Simulation summary

Q: What does DFT-PBEsol give for tetragonal Cs2K2OI2 in I4/mmm?
A: The shear modulus (Hill average) is 5.03 GPa, the Young's modulus (Hill average) is 13.26 GPa, the elastic constant C11 is 26.67 GPa, the elastic constant C12 is 11.30 GPa, the elastic constant C13 is 4.16 GPa and the elastic constant C33 is 20.05 GPa.

Q: What does MACE-MPA-0 (machine-learned potential) give for orthorhombic Sn5Ge2Pb3 in Imm2?
A: The lowest optical phonon at the zone centre (negative if imaginary) is 12.94 cm⁻¹.

Task: estimate the PET-OMat-S (machine-learned potential) result for rhombohedral NaRhS2 (sodium rhodium sulfide) in R-3m (remark: without LO-TO splitting).
Answer: highest zone-center phonon frequency 343 cm⁻¹

Task: estimate the DFT-PBEsol result for Li2SiS3 in Cc.
Answer: volume 19.1 Å³ per atom

Task: estimate the HISS result for orthorhombic ZnPb3S2Se2 in Pmm2.
Answer: volume 26.2 Å³ per atom

Q: What does PET-MAD-S 1.6 (machine-learned potential) give for trigonal TiAl2Si2 (titanium aluminum silicide) in P-3m1?
A: The lowest optical phonon at the zone centre (negative if imaginary) is 169.0 cm⁻¹.

Q: What does DFT-HSE06 give for orthorhombic GeSn3O8 in Pmmm?
A: The calculated smallest direct gap is 2.720 eV.

Q: What does DFT-r2SCAN give for tetragonal scheelite LuNbO4 (-0.5% biaxial strain in the (001) plane)?
A: The volume is 11.8 Å³ per atom.

Q: What does DFT-HSE06 give for cubic ZrZnCoAl intermetallic in F-43m?
A: The elastic constant C44 is 78.38 GPa, the Poisson's ratio (Hill average) is 0.339, the longitudinal speed of sound in a polycrystal is 5.662 km/s, the transverse speed of sound in a polycrystal is 2.792 km/s and the elastic Debye temperature is 381.4 K.

Q: What does DFT-HSE06 give for hexagonal Ti2RhPtGa2 intermetallic in P-6m2 (+0.8% biaxial strain in the (0001) plane)?
A: The density of states within about 0.2 eV of the Fermi level is 0.355 states/eV per atom, the energy relative to the unstrained cell is 1.841 meV/atom and the mean in-plane stress, positive in tension is 2.886 GPa.

Task: estimate the DFT-HSE06 result for tetragonal Cd3ZnSe4 (cadmium zinc selenide) in I-42m.
Answer: calculated band gap 1.63 eV

Q: What does rMS-RPBEl give for tetragonal HfNi2B2 (hafnium nickel boride) in I4/mmm?
A: The formation energy is -0.67 eV per atom.

Task: estimate the HSE06+D3(BJ) result for CaThIBr5 in P1.
Answer: bulk modulus 18 GPa

Task: estimate the r2SCAN+D3(BJ) result for tungstenite (WS2) in P6_3/mmc (-3% uniaxial strain along [1-100]).
Answer: lowest optical phonon at the zone centre (negative if imaginary) 25.54 cm⁻¹, mean lattice thermal conductivity at 300 K 134.2 W/(m K), lattice thermal conductivity across the c axis at 300 K 199.7 W/(m K), lattice thermal conductivity along the c axis at 300 K 3.206 W/(m K) and mean lattice thermal conductivity at 300 K with a single isotope of each element 180.1 W/(m K)
Experiment gives unstrained WS2 (P63/mmc) a thermal conductivity of 53 W/(m K) (bilayer), a thermal conductivity of 124 W/(m K) (in the basal plane, 295 K) and a thermal conductivity of 2.9 W/(m K) (along c, 295 K, frequency-domain thermoreflectance).

Q: What does DFT-PBEsol give for rhombohedral Cd3Be2Se2Te3 in R3m?
A: The elastic constant C13 is 34.78 GPa, the elastic constant C33 is 104.6 GPa, the elastic constant C44 is 15.46 GPa, the Poisson's ratio (Hill average) is 0.342, the longitudinal speed of sound in a polycrystal is 3.627 km/s and the transverse speed of sound in a polycrystal is 1.779 km/s.

Q: What does r2SCAN+D3(BJ) give for MoCl6 in P-31m (at 2 GPa) (remark: without LO-TO splitting)?
A: The highest zone-center phonon frequency is 400 cm⁻¹.